{"formula": "Ga2AlAsSb2", "sg": "I-4m2, no. 119", "xc": "hybrid DFT (HSE06)", "DOS within ~0.2 eV of EF [states/eV per atom]": 0.338}
{"formula": "HfZrPb", "sg": "P4/nmm, no. 129", "xc": "DFT-LDA", "DOS within ~0.2 eV of EF [states/eV per atom]": 0.768}
{"formula": "Ag3InCu2Sn2", "sg": "Amm2, no. 38", "xc": "DFT-LDA", "DOS within ~0.2 eV of EF [states/eV per atom]": 0.230}
{"formula": "Y3HfO", "sg": "Pm-3m, no. 221", "xc": "DFT (PBEsol)", "DOS within ~0.2 eV of EF [states/eV per atom]": 1.144, "shear modulus (VRH average) [GPa]": 41.20, "Young's modulus (Voigt–Reuss–Hill average) [GPa]": 106.1, "C11 [GPa]": 114.5, "C12 [GPa]": 67.35, "C44 [GPa]": 59.90}
{"formula": "Y2SiS", "sg": "I41/amd, no. 141", "xc": "SCAN+rVV10", "DOS within ~0.2 eV of EF [states/eV per atom]": 0.169}
{"formula": "MgLaScCd", "sg": "F-43m, no. 216", "xc": "TM", "DOS within ~0.2 eV of EF [states/eV per atom]": 1.176, "mean magnitude of the group velocity on the Fermi surface [10⁵ m/s]": 2.598}
{"formula": "Ta3Pt4Cu", "sg": "Pmmm, no. 47", "case": "with the lattice vectors of Ta3Ru4Cu", "xc": "hybrid DFT (HSE06)", "DOS within ~0.2 eV of EF [states/eV per atom]": 0.514}
{"formula": "D022 TiAl3", "xc": "DFT (PBEsol)", "DOS within ~0.2 eV of EF [states/eV per atom]": 0.434, "mean magnitude of the group velocity on the Fermi surface [10⁵ m/s]": 4.646, "intraband plasma frequency ωp (isotropic average) [eV]": 4.245, "intraband plasma frequency ωp (E ∥ ab) [eV]": 4.372, "Drude plasma energy ħω_p along the c axis [eV]": 3.980, "direction-averaged resistivity scaling figure of merit (ρ0λ) [10⁻¹⁶ Ω m²]": 14.43}
{"formula": "Ta2Nb2CN", "sg": "P3m1", "case": "-2% biaxial strain in the (11-20) plane", "xc": "DFT (PBEsol)", "DOS within ~0.2 eV of EF [states/eV per atom]": 0.361, "total energy per atom referenced to zero strain [meV per atom]": 18.30, "direction-averaged in-plane stress σip (positive for tension) [GPa]": -11.27}
{"formula": "MgPt5", "sg": "Cmmm, no. 65", "case": "+1.5% [100] uniaxial strain, lateral dimensions fixed", "xc": "HISS", "DOS within ~0.2 eV of EF [states/eV per atom]": 0.467}
{"formula": "Ti2Zn2InGa", "sg": "P-6m2, no. 187", "xc": "optB88-vdW", "DOS within ~0.2 eV of EF [states/eV per atom]": 0.364}
{"formula": "In", "sg": "I4/mmm, no. 139", "case": "(100)-plane biaxial strain: -1.5%", "xc": "DFT (r2SCAN)", "DOS within ~0.2 eV of EF [states/eV per atom]": 0.389, "mean magnitude of the group velocity on the Fermi surface [10⁵ m/s]": 16.86, "intraband plasma frequency ωp (isotropic average) [eV]": 10.80, "direction-averaged resistivity scaling figure of merit (ρ0λ) [10⁻¹⁶ Ω m²]": 7.301, "direction-averaged in-plane stress σip (positive for tension) [GPa]": -0.988, "experiment": "unstrained In (I4/mmm): plasma energy = 10.9 eV (unrestricted Drude plus two-Lorentz fit)"}
{"formula": "TiZrSSe3", "sg": "P3m1", "case": "on the lattice of TiMoSSe3", "xc": "DFT (PBEsol)", "DOS within ~0.2 eV of EF [states/eV per atom]": 0.374}
{"formula": "Ca2Rh2Zn", "sg": "Immm, no. 71", "xc": "DFT (r2SCAN)", "DOS within ~0.2 eV of EF [states/eV per atom]": 0.504}
{"formula": "Pt5Sn", "sg": "C2/m, no. 12", "xc": "DFT (r2SCAN)", "DOS within ~0.2 eV of EF [states/eV per atom]": 0.685}
{"formula": "MoCoSi", "sg": "P-62m, no. 189", "xc": "AM05", "remark": "doubtful: the average over energy may be far from the value at the Fermi level itself, and can even change the other way", "DOS within ~0.2 eV of EF [states/eV per atom]": 1.098}
{"formula": "WRu4Al3", "sg": "I4/mmm", "case": "-0.75% uniaxial strain along [100]", "xc": "r²SCAN+D3(BJ)", "DOS within ~0.2 eV of EF [states/eV per atom]": 0.289, "σ (uniaxial, tension positive) [GPa]": -2.764}
{"formula": "HfVSe2Te2", "sg": "P-6m2, no. 187", "xc": "optB88-vdW", "DOS within ~0.2 eV of EF [states/eV per atom]": 0.540, "spin polarization near the Fermi level [%]": 19.16, "maximum spin magnetic moment on a single atom [μ_B]": 1.201}
{"formula": "LaCoNiP2", "sg": "I-4m2, no. 119", "xc": "HSE12", "remark": "doubtful: it relaxed to a cell whose proportions differ from the given one's by over 8%", "DOS within ~0.2 eV of EF [states/eV per atom]": 0.290, "spin polarization near the Fermi level [%]": -0.57, "maximum spin magnetic moment on a single atom [μ_B]": 1.861}
{"formula": "WV2S2Se4", "sg": "Cm, no. 8", "case": "with the lattice vectors of WMo2S2Se4", "xc": "DFT (PBEsol)", "DOS within ~0.2 eV of EF [states/eV per atom]": 0.455, "spin polarization near the Fermi level [%]": 5.01, "maximum spin magnetic moment on a single atom [μ_B]": 0.933}
{"formula": "Ba4AuGa", "sg": "P4/mmm, no. 123", "xc": "LDA (VWN)", "remark": "doubtful", "DOS within ~0.2 eV of EF [states/eV per atom]": 1.080}
{"formula": "TiNbPtAl3", "sg": "Amm2, no. 38", "xc": "OFR2", "DOS within ~0.2 eV of EF [states/eV per atom]": 0.554}
{"formula": "Mn3CdN", "sg": "Pm-3m", "case": "on the lattice of Mn3ZnN", "xc": "DFT (r2SCAN)", "DOS within ~0.2 eV of EF [states/eV per atom]": 0.354, "spin polarization near the Fermi level [%]": -59.01, "maximum spin magnetic moment on a single atom [μ_B]": 3.220}
{"formula": "YbHgSn", "sg": "P63mc, no. 186", "case": "(0001)-plane biaxial strain: -1%", "xc": "r²SCAN+SOC", "remark": "doubtful", "DOS within ~0.2 eV of EF [states/eV per atom]": 2.463}
{"formula": "Hg2Pd3", "sg": "C2/m", "xc": "hybrid DFT (HSE06)", "DOS within ~0.2 eV of EF [states/eV per atom]": 0.324}
{"formula": "LiNbCu4", "sg": "F-43m, no. 216", "xc": "r²SCAN-L", "DOS within ~0.2 eV of EF [states/eV per atom]": 0.706}
{"formula": "AlZr2Au3", "sg": "P4/mmm", "case": "on the lattice of MgZr2Au3", "xc": "DFT-LDA", "DOS within ~0.2 eV of EF [states/eV per atom]": 0.722}
{"formula": "Co4AlIn2Ge", "sg": "Pmmm, no. 47", "case": "(001)-plane biaxial strain: +3%", "xc": "DFT-LDA", "DOS within ~0.2 eV of EF [states/eV per atom]": 0.580, "spin polarization near the Fermi level [%]": 21.52, "maximum spin magnetic moment on a single atom [μ_B]": 0.620}
{"formula": "Cr6S", "sg": "P-31m, no. 162", "xc": "DFT (r2SCAN)", "DOS within ~0.2 eV of EF [states/eV per atom]": 0.924}
{"formula": "L12 Fe3Ga", "case": "(001)-plane biaxial strain: +2%", "xc": "r²SCAN+SOC", "DOS within ~0.2 eV of EF [states/eV per atom]": 0.420, "maximum spin magnetic moment on a single atom [μ_B]": 2.576, "largest single-atom μ_orb (magnitude) [μ_B]": 0.054, "experiment": "unstrained Fe3Ga (Fm-3m): ordered moment = 1.5 μB (for Fe, 298 K, site A)"}
{"formula": "Au2In3Sb", "sg": "R3m, no. 160", "xc": "DFT (PBEsol)", "DOS within ~0.2 eV of EF [states/eV per atom]": 0.372, "shear modulus (VRH average) [GPa]": 16.76, "Young's modulus (Voigt–Reuss–Hill average) [GPa]": 46.84, "C11 [GPa]": 99.59, "C12 [GPa]": 63.89, "C13 [GPa]": 64.55}
{"formula": "WTi4", "sg": "C2/m, no. 12", "xc": "OFR2", "DOS within ~0.2 eV of EF [states/eV per atom]": 1.412}